DFT-HSE06 run on tetragonal HgZnTe2 (mercury zinc telluride) (P-4m2, no. 115) finished: ΔH_f = -0.4 eV/atom
HSE06+D3(BJ) run on monoclinic AgAuBr4 (silver gold bromide) (C2/c, no. 15) finished: electron effective mass = 0.70 m0
optB88-vdW run on Ta3VC2Si2 (Pm) (remark: doubtful: the average over energy may be far from the value at the Fermi level itself, and can even change the other way) finished: mean density of states in a window of roughly ±0.2 eV centred on E_F = 0.514 states/eV per atom
DFT-HSE06 run on GeO2 (I-4m2) finished: average volume per atom = 18 Å^3/atom; vs expt.: GeO2 (P42/mnm): volume = 9.20 Å³/atom (diffraction)
PET-OMat-S (machine-learned potential) run on tetragonal Ag-Cu-Sn compound AgCu2Sn (P4mm, no. 99) finished: lowest zone-centre optic mode frequency (negative when imaginary) = 60.54 cm⁻¹
rVV10 run on orthorhombic BrF3 (Cmc21, no. 36) finished: lattice parameter along the a axis = 5.365 Å, cell parameter along the b axis = 7.680 Å, unit cell dimension c = 6.129 Å, density = 3.601 g cm⁻³, mean nearest-neighbour (NN) spacing = 1.893 Å; vs expt.: a = 5.315, b = 7.305, c = 6.624 Å (diffraction, on the paper's own axes)
DFT-PBEsol run on rhombohedral CsKO (cesium potassium oxide) (R3m, no. 160) finished: Hill shear modulus = 3.94 GPa, Young's modulus E in the Hill approximation = 9.79 GPa, elastic stiffness c11 = 28.34 GPa, elastic stiffness c12 = 7.72 GPa, elastic stiffness c13 = 3.00 GPa, elastic stiffness c33 = 3.01 GPa
DFT-HSE06 run on trigonal Cd2Mg2SeTe3 (P3m1, no. 156), +1.5% shear strain between [1-100] and [11-20] finished: calculated direct band gap = 1.990 eV